Computed values

Crystal, Symmetry, Case, Method, Result, experimental value
CdHg3S4, P-43m, -, DFT (PBEsol), Hill-averaged shear modulus GH 16.19 GPa; E_VRH 44.61 GPa; highest Γ-point phonon frequency of the simulation cell 278.2 cm^-1; mixing energy relative to HgS and CdS in the F-43m structure 2.742 meV/atom; ν (Hill average) 0.378; longitudinal wave velocity of the polycrystalline aggregate 3.455 km/s, -
Be4STe3, P-43m, -, DFT (PBEsol), Hill-averaged shear modulus GH 45.12 GPa; E_VRH 110.5 GPa; highest Γ-point phonon frequency of the simulation cell 567.3 cm^-1; mixing energy relative to BeTe and BeS in the F-43m structure 65.98 meV/atom; ν (Hill average) 0.224; longitudinal wave velocity of the polycrystalline aggregate 5.201 km/s, -
CaMg3O4 (calcium magnesium oxide), Pm-3m, -, DFT (PBEsol), Hill-averaged shear modulus GH 106.1 GPa; E_VRH 255.3 GPa; highest Γ-point phonon frequency of the simulation cell 578.2 cm^-1; mixing energy relative to CaO and MgO in the Fm-3m structure 138.4 meV/atom; ν (Hill average) 0.203; longitudinal wave velocity of the polycrystalline aggregate 9.081 km/s, -
cubic perovskite rubidium trifluorozincate, -, -, DFT (PBEsol), Hill-averaged shear modulus GH 37.84 GPa; E_VRH 97.95 GPa; C11 128.5 GPa; C12 54.69 GPa; C44 38.50 GPa, -
Ga2AlBN4, P-42m, +2.25% biaxial strain in the (001) plane, DFT (PBEsol), Hill-averaged shear modulus GH 135.7 GPa; E_VRH 333.8 GPa; C11 354.6 GPa; C12 119.6 GPa; C13 156.4 GPa, -
zirconium trialuminide, Pm-3m, constrained to the ZrIr3 lattice, PET-OMat-S (machine-learned potential), Hill-averaged shear modulus GH 86.72 GPa; E_VRH 212.2 GPa; C11 219.9 GPa; C12 81.65 GPa; C44 100.9 GPa; ν (Hill average) 0.223, "unstrained ZrAl3 (tetragonal, I4/mmm): Young's modulus = 196 GPa; unstrained ZrAl3 (I4/mmm): Poisson's ratio = 0.19 (single crystal)"
thallium monochloride, Fm-3m, constrained to the CsCl lattice, PET-OMAD-S (machine-learned potential), Hill-averaged shear modulus GH 2.10 GPa; E_VRH 5.55 GPa; C11 5.60 GPa; C12 4.81 GPa; C44 5.28 GPa; ν (Hill average) 0.318, "unstrained TlCl (CsCl type, Pm-3m): Poisson's ratio = 0.324 (298 K, Hill average from single-crystal constants, ultrasonic pulse); unstrained TlCl (Pm-3m): shear modulus = 9 GPa, Young's modulus = 24 GPa"
RbK3F4 (rubidium potassium fluoride), Pm-3m, -, PET-OMAD-S (machine-learned potential), Hill-averaged shear modulus GH 16.48 GPa; E_VRH 42.22 GPa; highest Γ-point phonon frequency of the simulation cell 222.2 cm^-1; mixing energy relative to KF and RbF in the Fm-3m structure 10.27 meV/atom; ν (Hill average) 0.281; longitudinal wave velocity of the polycrystalline aggregate 4.291 km/s, -
HfSiC2, P-4m2, -, DFT (PBEsol), Hill-averaged shear modulus GH 37.80 GPa; E_VRH 105.8 GPa; C11 324.0 GPa; C12 63.96 GPa; C13 133.2 GPa; C33 280.3 GPa, -
YLuV2O8 (yttrium lutetium vanadium oxide), I-4m2, -, PET-OMAD-S (machine-learned potential), Hill-averaged shear modulus GH 50.88 GPa; E_VRH 134.2 GPa; highest Γ-point phonon frequency of the simulation cell 879.9 cm^-1; mixing energy relative to LuVO4 and YVO4 in the I41/amd structure 3.011 meV/atom; ν (Hill average) 0.319; longitudinal wave velocity of the polycrystalline aggregate 6.041 km/s, -
CdSSeZn, P3m1, constrained to the HgZnSSe lattice, DFT-LDA, Hill-averaged shear modulus GH 23.60 GPa; E_VRH 62.80 GPa; C11 89.35 GPa; C12 45.48 GPa; C13 41.18 GPa, -
cubic zinc monoselenide, -, +1% biaxial strain parallel to (001), DFT (PBEsol), Hill-averaged shear modulus GH 28.66 GPa; E_VRH 74.75 GPa; strain energy Es 0.798 meV/atom; mean in-plane stress (negative in compression) 0.714 GPa; ν (Hill average) 0.304, "unstrained ZnSe (F-43m): shear modulus = 29.1 GPa; unstrained ZnSe (cubic, F-43m): Young's modulus = 67.2 GPa; unstrained ZnSe (zinc blende, F-43m): Poisson's ratio = 0.28"
2H-copper indium oxide, P63/mmc, -, DFT (PBEsol), Hill-averaged shear modulus GH 37.17 GPa; E_VRH 102.2 GPa; C11 180.6 GPa; C12 79.02 GPa; C13 111.0 GPa, -
CaGaHSi, P3m1, -, DFT (PBEsol), Hill-averaged shear modulus GH 45.19 GPa; E_VRH 108.2 GPa; C11 164.4 GPa; C12 47.15 GPa; C13 24.74 GPa; C33 69.25 GPa, -
sodium azide, R-3m, -, PET-OMat-S (machine-learned potential), Hill-averaged shear modulus GH 8.14 GPa; E_VRH 21.96 GPa; C11 33.68 GPa; C12 8.14 GPa; C13 19.28 GPa; C33 88.12 GPa, -
Ni3O2 (nickel oxide), R-3m, -, PET-OMAD-S (machine-learned potential), "Hill-averaged shear modulus GH 20.23 GPa; E_VRH 57.24 GPa; ν (Hill average) 0.415; longitudinal wave velocity of the polycrystalline aggregate 4.672 km/s; speed of sound (shear waves, polycrystal) 1.782 km/s; θD from elastic constants 271.9 K", -
intermetallic NbTiMo2, Cmmm, -, PET-OMAD-S (machine-learned potential), "Hill-averaged shear modulus GH 48.18 GPa; E_VRH 133.0 GPa; ν (Hill average) 0.380; longitudinal wave velocity of the polycrystalline aggregate 5.345 km/s; speed of sound (shear waves, polycrystal) 2.351 km/s; θD from elastic constants 314.6 K", -
omeiite (As2Os), -, -, PET-OMAD-S (machine-learned potential), "Hill-averaged shear modulus GH 107.0 GPa; E_VRH 262.7 GPa; ν (Hill average) 0.227; longitudinal wave velocity of the polycrystalline aggregate 5.216 km/s; speed of sound (shear waves, polycrystal) 3.098 km/s; θD from elastic constants 398.1 K", -
zinc-blende GaSb, F-43m, -3% uniaxial strain along [001], DFT (PBEsol), "Hill-averaged shear modulus GH 30.85 GPa; E_VRH 77.70 GPa; strain energy Es 4.545 meV/atom; ν (Hill average) 0.259; longitudinal wave velocity of the polycrystalline aggregate 4.105 km/s; speed of sound (shear waves, polycrystal) 2.340 km/s", "unstrained GaSb (F-43m): shear modulus = 34.2 GPa (isotropic average of measured elastic constants), longitudinal speed of sound = 4.26 km/s (298 K), transverse speed of sound = 2.52 km/s; unstrained GaSb (cubic, F-43m): Young's modulus = 76 GPa (298 K); unstrained GaSb (sphalerite, F-43m): Poisson's ratio = 0.3"
B2 AlIr, -, -, DFT (PBEsol), Hill-averaged shear modulus GH 98.75 GPa; E_VRH 261.5 GPa; C11 327.3 GPa; C12 208.1 GPa; C44 138.5 GPa; ν (Hill average) 0.324, -
AsP3Y4, Pm-3m, -, DFT (PBEsol), Hill-averaged shear modulus GH 60.61 GPa; E_VRH 148.2 GPa; highest Γ-point phonon frequency of the simulation cell 271.5 cm^-1; mixing energy relative to YAs and YP in the Fm-3m structure 7.353 meV/atom; ν (Hill average) 0.223; longitudinal wave velocity of the polycrystalline aggregate 5.923 km/s, -
CdZn3O4 (cadmium zinc oxide), Cm, -, DFT (PBEsol), "Hill-averaged shear modulus GH 30.28 GPa; E_VRH 84.28 GPa; ν (Hill average) 0.392; longitudinal wave velocity of the polycrystalline aggregate 5.322 km/s; speed of sound (shear waves, polycrystal) 2.245 km/s", -
lithium fluoride, Fm-3m, -, PET-OMAD-S (machine-learned potential), Hill-averaged shear modulus GH 56.23 GPa; E_VRH 138.3 GPa; C11 143.2 GPa; C12 56.65 GPa; C44 67.00 GPa; ν (Hill average) 0.230, "shear modulus = 48.82 GPa (NaCl structure, polycrystal, 298 K, Voigt-Reuss-Hill average of single-crystal constants, from single-crystal elastic constants), Young's modulus = 113 GPa (polycrystal, 298 K), C11 = 113.97 GPa (NaCl type, single crystal, 298 K), C12 = 47 GPa (single crystal, Brillouin scattering), C44 = 62.8 GPa (single crystal, 300 K), Poisson's ratio = 0.225"
BCa3N3, P4/mmm, -3.6% biaxial strain parallel to (001), DFT (PBEsol), Hill-averaged shear modulus GH 34.68 GPa; E_VRH 93.98 GPa; C11 222.9 GPa; C12 73.33 GPa; C13 62.46 GPa, -
BInN2, I-42d, -, PET-OMAD-S (machine-learned potential), Hill-averaged shear modulus GH 120.4 GPa; E_VRH 305.9 GPa; C11 409.2 GPa; C12 132.2 GPa; C13 181.2 GPa; C33 237.8 GPa, -
rock-salt LaP, Fm-3m, -, PET-OMAD-S (machine-learned potential), Hill-averaged shear modulus GH 20.15 GPa; E_VRH 54.98 GPa; C11 151.6 GPa; C12 25.66 GPa; C44 7.02 GPa; ν (Hill average) 0.364, -
GeSi3, Fmm2, [100] axis strained uniaxially by +2%, DFT (PBEsol), Hill-averaged shear modulus GH 39.86 GPa; E_VRH 101.6 GPa; strain energy Es 4.029 meV/atom; uniaxial normal stress (compression negative) 2.862 GPa; ν (Hill average) 0.274; longitudinal wave velocity of the polycrystalline aggregate 6.580 km/s, -
rock-salt MgS, Fm-3m, -, PET-OMAD-S (machine-learned potential), Hill-averaged shear modulus GH 54.17 GPa; E_VRH 129.7 GPa; C11 144.8 GPa; C12 34.61 GPa; C44 53.58 GPa; ν (Hill average) 0.197, -
LiCuGa2Te4 (lithium copper gallium telluride), I-4, -, PET-OMAD-S (machine-learned potential), Hill-averaged shear modulus GH 17.44 GPa; E_VRH 45.76 GPa; highest Γ-point phonon frequency of the simulation cell 361.7 cm^-1; mixing energy relative to LiGaTe2 and CuGaTe2 in the I-42d structure 6.583 meV/atom; ν (Hill average) 0.312; longitudinal wave velocity of the polycrystalline aggregate 3.448 km/s, -
rock-salt magnesium monoxide, -, at 9 GPa, DFT (PBEsol), Hill-averaged shear modulus GH 144.7 GPa; E_VRH 347.5 GPa; C11 371.7 GPa; C12 104.5 GPa; C44 152.6 GPa, "MgO (Fm-3m) at ambient pressure: shear modulus = 130.8 GPa, Young's modulus = 332 GPa (polycrystal), C12 = 92 GPa (single crystal); MgO (cubic, Fm-3m) at ambient pressure: C11 = 293 GPa (single crystal, 298 K); MgO (rocksalt (cubic periclase), Fm-3m) at ambient pressure: C44 = 155 GPa (single crystal, 300 K, Brillouin light scattering)"
wurtzite ZnS, P63mc, -, Stillinger-Weber (force field), Hill-averaged shear modulus GH 22.25 GPa; E_VRH 61.06 GPa; C11 111.1 GPa; C12 64.84 GPa; C13 63.22 GPa; C33 111.7 GPa, "shear modulus = 33.3 GPa (single crystal), Young's modulus = 87.3 GPa (single crystal), C11 = 122 GPa (single crystal, ultrasonic), C12 = 66.3 GPa, C13 = 46 GPa (single crystal, ultrasonic), C33 = 138 GPa (single crystal, ultrasonic)"
ditantalum boride, P-3m1, -, PET-OMat-S (machine-learned potential), Hill-averaged shear modulus GH 91.86 GPa; E_VRH 240.1 GPa; C11 384.9 GPa; C12 112.5 GPa; C13 114.4 GPa; C33 415.0 GPa, -